Calculated properties

aluminum thiophosphate [I-4] was studied in rev-vdW-DF2, where its lowest zone-center optical phonon frequency (negative if imaginary) equals 110.0 cm⁻¹, its direction-averaged lattice contribution to the thermal conductivity at 300 K equals 7.353 W m-1 K-1, its phonon thermal conductivity κph in the plane normal to c at 300 K equals 6.624 W m-1 K-1, its κL,c(300 K) equals 8.811 W m-1 K-1 and its lattice thermal conductivity (κxx + κyy + κzz)/3 at 300 K with one isotope per element equals 7.412 W m-1 K-1.
Within GGA-PBEsol, Ca2AuCu [Amm2] is found to have a bulk modulus of 47 GPa.
Within GGA-PBEsol, YScAlN3 [P3m1] (+2% uniaxial strain along [0001]) is found to have a strain energy of 5.382 meV per atom and a σ_uniaxial (tensile > 0) of 7.860 GPa.
Within TASK, InAl4P4As [R3m] (-2% uniaxial strain along [1-100]) is found to have a computed bandgap energy of 1.85 eV.
RbCsS [F-43m] was studied in r²SCAN, where its cell volume per atom equals 42.5 Å³/atom.
ordered ZnSe0.25S0.5Te0.25 [Cm] was studied in r²SCAN, where its CBM effective mass equals 0.17 m_0.
Within r²SCAN, ScKTe2 [P-3m1] (remark: without LO-TO splitting) is found to have a maximum zone-center phonon frequency (no LO-TO splitting) of 246 cm⁻¹.
Within PET-OMAD-S (machine-learned potential), Y2NBi [P4/nmm] is found to have a lowest zone-center optical phonon frequency (negative if imaginary) of 50.42 cm⁻¹.
Within GGA-PBEsol, ordered BeZn0.5Cd0.5S2 [Pc] is found to have a formation energy per atom of -0.90 eV/atom.
Experimentally, unstrained SiO2 (P3121) has a volume of 12.58 Å³/atom (diffraction). beta-cristobalite silica [I-42d] (-2% uniaxial strain along [110]) was studied in non-SCC DFTB (tight binding), where its cell volume per atom equals 13.8 Å³/atom.
NbW [Cmmm] was studied in r²SCAN, where its ρ(300 K) equals 5.3 μΩ·cm.
Within r²SCAN, ScAuO2 [R-3m] (+3% biaxial strain in the (0001) plane) is found to have a perpendicular strain ε⊥ along the (0001) normal of -1.742 %.